{"compound": "ordered HgTe₀.₇₅S₀.₂₅", "space_group": "No. 65", "method": "PBE", "density [g/cm³]": 8.716, "mean distance to the nearest neighbour [Å]": 2.883, "lattice constant a [Å]": 7.599, "lattice constant b [Å]": 9.314, "lattice constant c [Å]": 13.11, "mean distance from the Hg site to its first shell of neighbours [Å]": 3.052}
{"compound": "WSTe", "space_group": "P-3m1", "method": "PBE+D3(BJ)", "density [g/cm³]": 9.246, "mean distance to the nearest neighbour [Å]": 2.520, "lattice constant a [Å]": 3.316, "lattice constant c [Å]": 12.95, "mean distance from the W site to its 6 nearest neighbours [Å]": 2.568}
{"compound": "SbSnV₆", "space_group": "No. 200", "system": "+1% biaxial strain in the (110) plane", "method": "PBE", "density [g/cm³]": 7.417, "mean distance to the nearest neighbour [Å]": 2.517, "shortest distance from V to its first shell of neighbours [Å]": 2.408, "longest distance from V to its first shell of neighbours [Å]": 3.072, "strain normal to the (110) plane [%]": -1.052}
{"compound": "ordered In₀.₅Ga₀.₅N", "space_group": "No. 156", "method": "PBEsol", "density [g/cm³]": 6.586, "mean distance to the nearest neighbour [Å]": 1.993, "lattice constant a [Å]": 3.354, "lattice constant c [Å]": 5.500, "mean distance from the N site to its 4 nearest neighbours [Å]": 2.059}
{"compound": "antifluorite dipotassium sulfide", "method": "PBE", "density [g/cm³]": 1.759, "mean distance to the nearest neighbour [Å]": 3.234, "lattice constant a [Å]": 7.468, "mean distance from the S site to its 8 nearest neighbours [Å]": 3.234, "measured": "density 1.74 g/cm³, a = 7.39 Å (fluorite, X-ray diffraction)"}
{"compound": "SiSe₂ (silicon(IV) selenide)", "space_group": "No. 122", "method": "PBE", "density [g/cm³]": 3.748, "mean distance to the nearest neighbour [Å]": 2.311, "lattice constant a [Å]": 5.984, "lattice constant c [Å]": 9.207, "mean distance from the Si site to its 4 nearest neighbours [Å]": 2.311, "measured": "SiSe2 (Ibam): density 3.65 g/cm³"}
{"compound": "ordered Hg₀.₅Mg₀.₅Se", "space_group": "No. 156", "system": "P3m1 order with 12% unlike pairs", "method": "r2SCAN", "density [g/cm³]": 5.688, "mean distance to the nearest neighbour [Å]": 2.615, "lattice constant a [Å]": 4.294, "lattice constant c [Å]": 27.99}
{"compound": "Al₂Cu₅Ni", "space_group": "No. 166", "method": "PBEsol", "density [g/cm³]": 7.508, "mean distance to the nearest neighbour [Å]": 2.472, "lattice constant a [Å]": 4.065, "lattice constant c [Å]": 19.95, "mean distance from the Ni site to its 14 nearest neighbours [Å]": 2.647}
{"compound": "AlKO₆Zr₂", "space_group": "No. 38", "method": "r2SCAN", "density [g/cm³]": 3.181, "mean distance to the nearest neighbour [Å]": 1.962, "lattice constant a [Å]": 7.306, "lattice constant b [Å]": 5.698, "lattice constant c [Å]": 8.641, "mean distance from the Al site to its 5 nearest neighbours [Å]": 1.859}
{"compound": "BaHf₂O₆Pb", "space_group": "No. 38", "method": "PBEsol", "density [g/cm³]": 9.357, "mean distance to the nearest neighbour [Å]": 2.160, "lattice constant a [Å]": 8.254, "lattice constant b [Å]": 5.830, "lattice constant c [Å]": 5.882, "mean distance from the Hf site to its 6 nearest neighbours [Å]": 2.072}
{"compound": "Cu₂La", "space_group": "No. 191", "method": "r2SCAN", "density [g/cm³]": 7.139, "mean distance to the nearest neighbour [Å]": 2.702, "lattice constant a [Å]": 4.296, "lattice constant c [Å]": 3.871, "mean distance from the Cu site to its 3 nearest neighbours [Å]": 2.480, "measured": "a = 4.346, c = 3.82 Å (300 K, powder X-ray diffraction)"}
{"compound": "half-Heusler BiCuMg", "space_group": "No. 216", "system": "+0.75% biaxial strain in the (110) plane", "method": "PBEsol", "density [g/cm³]": 7.684, "mean distance to the nearest neighbour [Å]": 2.744, "shortest distance from Bi to its first shell of neighbours [Å]": 2.744, "longest distance from Bi to its first shell of neighbours [Å]": 2.760, "strain normal to the (110) plane [%]": -0.601}